DFT results

[GGA-PBE] GeSiO₄ (Cmmm): calculated lowest direct band-gap energy E_dir = 2.851 eV
[WC] CoRu₂Ni (P-6m2), on the lattice of MoRu2Ni: net spin moment = 0.00 μ_B/atom
[PET-MAD-S 1.6 (machine-learned potential)] InGa₂AlS₆ (R3): formation energy from the elements = -0.81 eV atom⁻¹
[SCAN] Co2Pd (P-3m1): net spin moment = 1.32 μ_B/atom
[GGA-PBE] FeNi (P4/mmm), on the lattice of FePd: net spin moment = 1.75 μ_B/atom [experiment: unstrained Fe0.5Ni0.5 (alloy, Fm-3m): saturation moment per atom 1.65 μB (magnetisation)]
[GGA-PBE] LaYAl₂O₆ (I-42m): reciprocal of the direction-averaged inverse hole effective mass = 1.062 m_e
[GGA-PBEsol] MoNbCo6 (P-6m2): V/N = 11.3 Å3/atom
[r²SCAN] Sr₂ZrTiO₆ (I4/m), -0.5% uniaxial strain along [001]: V/N = 12.9 Å3/atom